* orthorhombic gadolinium scandate: DFT-r2SCAN (remark: in its own antiferromagnetic order) magnetic moment 0.00 μB per atom
* orthorhombic rubidium tetrachlorocuprate (Rb₂CuCl₄) [Cmce, #64]: r²SCAN+D3 formation energy -1.68 eV per atom
* tetragonal gold(I) iodide (AuI) [P4₂/ncm, #138]: r²SCAN0 volume 36.0 Å³ per atom; vs expt.: volume = 32.48 Å³/atom (diffraction)
* monoclinic K₃Nb₂AsSe₁₁ [Cc, #9]: HSE06+D3 lattice constant a 14.626 Å, lattice constant b 12.547 Å, lattice constant c 9.734 Å, cell angle β 100.69 degrees
* tetragonal YAg₂ [I4/mmm, #139]: DFT-r2SCAN lattice constant c 9.233 Å; vs expt.: a = 3.701, c = 9.201 Å (MoSi2 type)
* β-uranium trioxide: r²SCAN0 formation energy -3.38 eV per atom; vs expt.: formation enthalpy = -3.161 eV/atom (β)
* cubic thallium(III) oxide: vdW-DF2 lattice constant a 11.016 Å; vs expt.: a = 10.59 Å (D5_3 (bixbyite type), diffraction)
* rhombohedral AgAsSe₂ [R3̄m, #166]: LAK volume 23.1 Å³ per atom; vs expt.: volume = 22.54 Å³/atom (diffraction)
* orthorhombic calcium silicon nitride (CaSiN₂) [Pbca, #61]: MS2 volume 12.0 Å³ per atom; vs expt.: volume = 12.11 Å³/atom (150 K, diffraction)
* D03 triiron aluminide: rVV10 magnetic moment 1.45 μB per atom; vs expt.: saturation moment per atom = 1.3 μB
* corundum-type Mg₄Ta₂O₉ [P3̄c1, #165]: DFT-PBE highest phonon at Γ with LO-TO splitting 786 cm⁻¹
* V2GeC [P63/mmc]: revTPSS formation energy -0.60 eV per atom
* AgPd(IO3)3 [P-1]: HSEsol computed band gap 3.52 eV
* perovskite calcium stannate: r²SCAN0 formation energy -2.50 eV per atom
* CsCl-type thallium iodide: SCAN formation energy -0.66 eV per atom; vs expt.: TlI (Cmcm): formation enthalpy = -29.6 kcal/mol, or -0.642 eV/atom (single crystal, 298 K)
* SrCd2Sb2 [P-3m1]: optB86b-vdW lattice constant a 4.742 Å, lattice constant c 7.772 Å; vs expt.: a = 4.709, c = 7.822 Å (diffraction)
* D022 tantalum trialuminide: DFT-PBE formation energy -0.32 eV per atom; vs expt.: formation enthalpy = -95.3 kJ/mol (298 K, Knudsen effusion mass spectrometry)
* Rh2Si [Pnma]: PBE0 magnetic moment 0.12 μB per atom
* D022 VNi3 [I4/mmm]: r²SCAN+rVV10 cohesive energy 5.14 eV per atom
* CoSn-type RhPb: PET-MAD (a learned potential that was trained on r²SCAN), at its own relaxed structure and not DFT's formation energy -0.15 eV per atom; vs expt.: formation enthalpy = -33 kJ/mol, or -0.171 eV/atom (high-temperature direct synthesis calorimetry)
* orthorhombic titanium oxybromide (TiOBr) [Pmmn, #59]: RPBE (remark: it relaxed far from the starting structure; in its own antiferromagnetic order) magnetic moment 0.00 μB per atom
* kesterite-type copper zinc germanium selenide: rev-vdW-DF2 lattice constant a 5.637 Å, lattice constant c 11.178 Å; vs expt.: a = 5.61 Å (X-ray diffraction)
* rhombohedral antimony telluride [R3̄m, #166]: B3LYP (remark: it relaxed far from the starting structure) volume 48.5 Å³ per atom; vs expt.: volume = 31.24 Å³/atom (diffraction)
* NaOsO3 [Pnma]: rev-vdW-DF2 spin moment of Os 0.70 μB; vs expt.: ordered moment = 1 μB (for Os, by neutrons and x-rays)
* γ-CuTi-type ZrAg: BLYP formation energy -0.14 eV per atom
* α-Sr3(PO4)2 [R-3m]: r²SCANh elastic constant C33 205 GPa, elastic constant C44 48.5 GPa, elastic constant C66 47.5 GPa
* D8m pentamolybdenum trisilicide: r²SCAN+rVV10 cohesive energy 5.97 eV per atom
* orthorhombic yttrium fluoride: rev-vdW-DF2 lattice constant a 6.362 Å, lattice constant b 6.886 Å, lattice constant c 4.410 Å; vs expt.: a = 6.367, b = 6.858, c = 4.393 Å (orthorhombic beta-YF3 type, 293 K, Pnma setting, X-ray diffraction, on the paper's own axes)
* delta-tantalum nitride [Fm3̄m, #225]: revPBE+D3 lattice constant a 4.371 Å; vs expt.: a = 4.33 Å (powder)
* Mn5Si3-type Y₅Si₃: DFT-r2SCAN cohesive energy 5.12 eV per atom
* KNbO3 [Pm-3m]: optB88-vdW lattice constant a 4.015 Å; vs expt.: a = 4.02 Å (E2_1 (perovskite type))
* alpha-chromium: PBE+D3 computed band gap 0.00 eV; vs expt.: band gap = 0 eV (a metal, no gap)